Calculated properties

BaAu2 (space group P6/mmm) by r2SCAN+D3(BJ) (remark: doubtful) => DOS within ~0.2 eV of E_F 0.281 states/eV per atom
RhCoPt2 (space group C2/m), -2% uniaxial strain along [001] by SevenNet-l3i5 (machine-learned potential) => strain energy E_s 3.501 meV atom⁻¹, stress along the uniaxial loading direction (positive for tension) -3.799 GPa
ScHfFe₄ (space group F-43m) by PBEsol => V/N 13 Å^3/atom
RePtS₂Te₂ (space group Imm2), +1% biaxial strain in the (100) plane by PBEsol => DOS within ~0.4 eV of E_F 0.472 states/eV per atom, strain energy E_s 1.086 meV atom⁻¹, average in-plane stress (tensile positive) 0.763 GPa
MnTaC2 (space group Amm2), on the lattice of MnVC2 by PBE => magnetization M 0.1 Bohr magnetons per atom
cadmium metastannate (CdSnO₃) (space group R32) by LDA (remark: doubtful: it includes the strain energy of another functional's geometry) => ΔH_f -1.7 eV per atom
NaSbF6 (space group Fm-3m), -0.8% uniaxial strain along [110] by PBEsol => minimum optical phonon frequency ω_min at the Γ point (imaginary modes negative) -27.60 cm⁻¹, one-third of the trace of the high-frequency dielectric tensor 1.753, polarization-averaged long-wavelength refractive index 1.324
KCo₂In₉ (space group P6/mmm) by PBE => V/N 24 Å^3/atom; vs measured: volume 23.63 Å³/atom (293 K, diffraction)
CuAl (space group Pm-3m) by LDA => DOS within ~0.2 eV of E_F 0.303 states/eV per atom, average electron speed at the Fermi level 9.158 10⁵ m/s
SrPbCl₄ (space group R-3m) by LDA => hole effective mass m_h* harmonically averaged over directions 0.904 mₑ, Hill shear modulus 14.45 GPa, aggregate Young's modulus Y (VRH) 39.41 GPa, elastic stiffness c11 65.91 GPa, elastic stiffness c12 36.45 GPa
SnC₃Si (space group R3m) by PET-MAD-S 1.6 (machine-learned potential) => V/N 12 Å^3/atom
orthorhombic calcium chloride (space group Pnnm) by PBEsol => ΔH_f -2.4 eV per atom; vs measured: formation enthalpy -795 kJ/mol (298.15 K)
zinc blende SiGe by GW (G0W0@PBE) => theoretical VBM–CBM gap 1.0 eV; vs measured: Si0.5Ge0.5 (alloy, amorphous): optical gap 1.45 eV (film, hydrogenated a-Si,Ge:H, about 50 at.% Ge, glow discharge, Tauc plot)
antiperovskite Mn₃GaC (space group Pm-3m), spins alternating (111) planes by PBEsol => magnetization M 0.0 Bohr magnetons per atom; vs measured: Mn3GaC (cubic perovskite, Pm-3m): saturation moment per atom 0.852 μB (ferromagnetic cubic phase)
Sn₂Si₃Ge₅ (space group I-4m2) by GFN1-xTB (tight binding) => Hill shear modulus 29.68 GPa, aggregate Young's modulus Y (VRH) 78.31 GPa, elastic stiffness c11 120.5 GPa, elastic stiffness c12 41.13 GPa, elastic stiffness c13 57.36 GPa, elastic stiffness c33 97.42 GPa
trigonal Te (space group P3221) by PET-OMat-S (machine-learned potential) => V/N 35 Å^3/atom; vs measured: volume 34.00 Å³/atom (diffraction)
W₆PdZn (space group P4/mmm), -1.6% uniaxial strain along [110] by PBE => V/N 16 Å^3/atom
α-Zr (space group P63/mmc), -2.4% biaxial strain in the (0001) plane by PBEsol => minimum optical phonon frequency ω_min at the Γ point (imaginary modes negative) 57.28 cm⁻¹
Ca₂AsCl (space group P3m1) by PBE+D3 => Hill shear modulus 7.87 GPa, aggregate Young's modulus Y (VRH) 22.01 GPa, elastic stiffness c11 62.68 GPa, elastic stiffness c12 21.37 GPa, elastic stiffness c13 22.50 GPa
Nb₃Ni₄B₇ (space group Cmcm) by PBE => magnetization M 0.0 Bohr magnetons per atom
Pb₂SSe (space group C2/m) by PBEsol => ΔH_f -0.5 eV per atom
InAl₇P₅As₃ (space group Cm), on the lattice of InGa7P5As3 by vdW-DF-C09 => m_e* 0.34 mₑ
B2 NbRu (space group Pm-3m) by PBE+SOC => V/N 16 Å^3/atom; vs measured: volume 16.14 Å³/atom (diffraction)
rock-salt YSe (space group Fm-3m), -1% biaxial strain in the (001) plane by PBE => minimum optical phonon frequency ω_min at the Γ point (imaginary modes negative) 195.3 cm⁻¹
InGaAsSb (space group Pmm2), +2.4% biaxial strain in the (001) plane, other dimensions held by PET-MAD-S 1.6 (machine-learned potential) (remark: without LO-TO splitting) => highest Γ-point phonon frequency 213 cm⁻¹
akimotoite (magnesium metasilicate) by PBEsol => B_0 199 GPa; vs measured: bulk modulus 212 GPa (ilmenite, Brillouin scattering)
CsKGe2Br6 (space group Pm) by PBEsol => ΔH_f -1.2 eV per atom
Pb₂SnS₂Se (space group Imm2) by LDA => minimum optical phonon frequency ω_min at the Γ point (imaginary modes negative) -66.73 cm⁻¹
orthorhombic nickel germanide (space group Pnma), +0.8% uniaxial strain along [100] by PBEsol => longest Ge–X distance (X = first-shell neighbor) 2.488 Å
Ga₄As₃Sb (space group Cm), +1.5% biaxial strain in the (001) plane by PBEsol => V/N 25 Å^3/atom
Rb₄GeS₄ (space group P-43m), -4.5% biaxial strain in the (001) plane, other dimensions held by SevenNet-0 (machine-learned potential) => strain energy E_s 13.64 meV atom⁻¹, average in-plane stress (tensile positive) -1.676 GPa
AlGa₃As₂Sb₂ (space group P1), P1 order with 46% unlike pairs by PET-OMat-S (machine-learned potential) => Hill shear modulus 32.11 GPa, aggregate Young's modulus Y (VRH) 79.95 GPa, frequency of the highest optical mode at Γ in the computed cell 338.1 cm⁻¹, energy relative to the Cm ordering -9.395 meV atom⁻¹, Poisson's ratio (Voigt–Reuss–Hill average) 0.245, hardness (Vickers, empirical estimate) 4.848 GPa